Calculated properties

[DFT-r2SCAN] Cu₅Ge (No. 155): bulk modulus = 151 GPa
[r2SCAN+U] VW₄O₁₂ (No. 42) (remark: the magnetic order is undecided): net magnetic moment = 0.00 μB per atom
[DFT-r2SCAN] YMg₂O₃ (No. 71): formation energy = -2.76 eV per atom
[DFT-r2SCAN] PbTaS₂ (No. 194): spin polarisation of the current, negative for the minority spin = 0.00 %, lowest plasma frequency of any direction = 2.69 eV, highest plasma frequency of any direction = 5.14 eV, resistivity times mean free path = 22.1 10⁻¹⁶ Ω m², resistivity times mean free path, along the best axis = 17.4 10⁻¹⁶ Ω m², resistivity times mean free path, along the worst axis = 48.0 10⁻¹⁶ Ω m²
[r2SCAN+rVV10] PrNi₂Bi₂ (No. 129), (103) surface plane, no spin: work function = 4.03 eV
[r2SCAN+rVV10] YCuTe₂ (No. 156): bulk modulus = 57 GPa
[DFT-r2SCAN] TaMoC (No. 12), (201) surface plane: work function = 4.11 eV
[r2SCAN, from the optical spectrum] Ta₄FeGa (No. 156): plasma energy of the free electrons = 2.47 eV
[DFT-r2SCAN] Sm3Co6Sn5 (Immm): formation energy = -0.34 eV per atom
[r2SCAN+rVV10] HfTeSe (No. 156): volume = 28.1 Å³ per atom
[r2SCAN+U] Sr2Ti6O13 (C2/m): bulk modulus = 134 GPa
[r2SCAN+rVV10] La₇GeP₅ (No. 12): formation energy = -1.54 eV per atom
[DFT-r2SCAN] CaNiSi₂ (No. 63): formation energy = -0.61 eV per atom
[DFT-HSE06] Cu₂SiO₃ (No. 36): calculated least direct gap = 3.21 eV
[DFT-r2SCAN] SrLaGa₃ (No. 63): shear modulus = 36 GPa, Young's modulus = 87 GPa
[DFT-r2SCAN] Ba3Zr2O7 (I4/mmm): lattice thermal conductivity along a at 300 K by the Boltzmann equation in r2SCAN = 3.67 W/(m K), lattice thermal conductivity along b at 300 K by the Boltzmann equation in r2SCAN = 3.67 W/(m K), lattice thermal conductivity along c at 300 K by the Boltzmann equation in r2SCAN = 2.03 W/(m K), free path beyond which half of the heat is carried at 300 K by the Boltzmann equation in r2SCAN = 3.6 nm, mean lattice thermal conductivity with one isotope of each element at 300 K by the Boltzmann equation in r2SCAN = 3.13 W/(m K), share of the heat-carrying phonons' scattering that is by four-phonon collisions at 300 K by the Boltzmann equation in r2SCAN = 20.7 %
[r2SCAN+U] monoclinic sodium nickel oxide: spin-phonon shift at Γ = 5 cm⁻¹, lowest optical vibration at Γ in either order = 197 cm⁻¹
[DFT-HSE06] ScAsO₃ (No. 62): volume = 11.9 Å³ per atom
[DFT-PBEsol] MnAu₄ (No. 87): mean spin polarisation of a current that phonons alone scatter = 65 %, largest spin polarisation along any direction of a current that phonons alone scatter = 66 %, size of the mean spin polarisation of a current that phonons alone scatter = 65 %, phonon-limited resistivity at 300 K along the best direction = 4.11 μΩ cm
[r2SCAN+DMFT at 600 K with a fixed double counting, paramagnetic, with an assumed rate for phonons] Fe13Rh3 (P4/mmm): resistivity at 600 K by DMFT = 72 μΩ cm, Seebeck coefficient at 600 K by DMFT = 0.6 μV/K
[strained cells' stresses (r2SCAN+rVV10)] TlBSe3 (Cc): longitudinal modulus, as AMSET was given it = 45 GPa
[DFT-r2SCAN] Nd₂Zn₆Ge₃ (No. 189): volume = 18.5 Å³ per atom [experimental value: volume 18.75 Å³/atom (diffraction)]
[DFT-r2SCAN] Ga2GeS (I-42d): lattice thermal conductivity along a at 300 K by the Boltzmann equation in r2SCAN = 9.35 W/(m K), lattice thermal conductivity along b at 300 K by the Boltzmann equation in r2SCAN = 9.35 W/(m K), lattice thermal conductivity along c at 300 K by the Boltzmann equation in r2SCAN = 9.37 W/(m K), free path beyond which half of the heat is carried at 300 K by the Boltzmann equation in r2SCAN = 109.3 nm, mean lattice thermal conductivity with one isotope of each element at 300 K by the Boltzmann equation in r2SCAN = 9.52 W/(m K), share of the heat-carrying phonons' scattering that is by four-phonon collisions at 300 K by the Boltzmann equation in r2SCAN = 7.9 %
[r2SCAN, of the electrons alone, at long wavelengths] ilmenite-type magnesium metastannate: birefringence = 0.089, refractive index = 1.889